Computed values

Crystal; Space group; Functional; r2SCAN E_g w/o SOC [eV]; measured
C12H10Cl2N2O6; P-1, No. 2; r²SCAN; 3.10; -
BeNa2Se4Si; I-4, No. 82; r²SCAN; 3.35; -
NaZnGaBr4 (sodium zinc gallium bromide); P21/m, No. 11; r²SCAN; 3.47; -
BrCl2K3; P-3m1, No. 164; r²SCAN; 5.32; -
RbPbNbO4; P21/m; r²SCAN; 3.95; -
ZnSc2S4 (zinc scandium sulfide); Fd-3m, No. 227; r²SCAN; 0.93; band gap 2.1 eV (powder, 300 K, optical)
Ca6ThTe8 (calcium thorium telluride); Fm-3m, No. 225; r²SCAN; 1.83; -
Ca2VN3; Cmce; r²SCAN; 1.74; -
Cs3KSe4; Immm; r²SCAN; 1.09; -
Ba2ScAlTe5; Cmc21; r²SCAN; 1.26; -
YCuSnS3; Ama2; r²SCAN; 1.55; -
CaPaTaS6 (calcium protactinium tantalum sulfide); P-31c, No. 163; r²SCAN; 1.73; -
C8H8N2OS; P-1, No. 2; r²SCAN; 3.02; -
CsRbCdF4 (cesium rubidium cadmium fluoride); I4mm, No. 107; r²SCAN; 4.76; -
LiTlZnBr4; P21/m; r²SCAN; 4.08; -
Na2HfSe3; C2/m; r²SCAN; 1.99; -
CsPbScI6 (cesium lead scandium iodide); P312, No. 149; r²SCAN; 2.69; -
SrBiVO5 (strontium bismuth vanadium oxide); P-1, No. 2; r²SCAN; 3.17; -
H2NPa; Pmmn, No. 59; r²SCAN; 0.40; -
LiCeCuS3 (lithium cerium copper sulfide); P21/m, No. 11; r²SCAN; 0.40; -
Cs5CuBi2 intermetallic; R-3m, No. 166; r²SCAN; 1.00; -
hexagonal F6GeRb2; P63mc, No. 186; r²SCAN; 7.29; -
C38H8F20Mo2N2O8; P-1; r²SCAN; 1.36; -
Ba3As2; P-3m1; r²SCAN; 0.52; -
Li2SrSnO4 (lithium strontium tin oxide); I-42m, No. 121; r²SCAN; 3.50; -
ordered GaAs0.75P0.25; P-43m, No. 215; r²SCAN; 1.28; GaAs0.75P0.25 (alloy, F-43m): band gap 1.72 eV (film, photoluminescence)
AgCsF6Ge; P312, No. 149; r²SCAN; 3.58; -
Na2TiSi4O11·2H2O; P4212; r²SCAN; 4.80; -
CsHSeSiTe; Cm, No. 8; r²SCAN; 1.46; -
C17H10FN3O2; P-1, No. 2; r²SCAN; 2.44; -
Ca3Sb2 (calcium antimonide); Pnma, No. 62; r²SCAN; 1.03; -
Ga2H2O9STe; P21/m, No. 11; r²SCAN; 4.98; -